Simulation summary

r2SCAN+D4 run on rock salt LaS [Fm-3m, cubic], 3 GPa finished: theoretical Eg = 0.00 eV; vs experimental value: LaS (Fm-3m) at ambient pressure: band gap = 0 eV (a metal, no gap)
DFT-PBE run on MoW6 [R-3, rhombohedral], +3% (0001) biaxial strain finished: V/N = 16.7 A^3/atom
SCAN run on GaV3 [P63/mmc, hexagonal] finished: mean density of states in a window of roughly ±0.2 eV centred on EF = 0.892 states/eV per atom, spin polarization near EF = -11.99 %, maximum local spin moment = 0.560 μ_B
optB88-vdW run on WTiLi2O6 [R3, rhombohedral] (remark: doubtful: it includes the strain energy of another functional's geometry) finished: E_form = -2.74 eV/atom
DFT-PBEsol run on 3C-SiC, +3% biaxial (110) strain at constant perpendicular cell length finished: low-frequency dielectric constant = 10.8; vs experimental value: unstrained SiC (cubic, F-43m): static permittivity = 9.72 (298 K, infrared)
MACE-MPA-0 (machine-learned potential) run on SiWO5 [Pm, monoclinic], +0.5% (001) biaxial strain finished: V/N = 14.2 A^3/atom
optB88-vdW run on ordered Sn0.3Si0.7 [I-4m2, tetragonal] (remark: doubtful: it includes the strain energy of another functional's geometry) finished: E_form = 0.15 eV/atom
DFT-r2SCAN run on SnTiO4 [I-4m2, tetragonal] (remark: doubtful: it includes the strain energy of another functional's geometry) finished: E_form = -2.51 eV/atom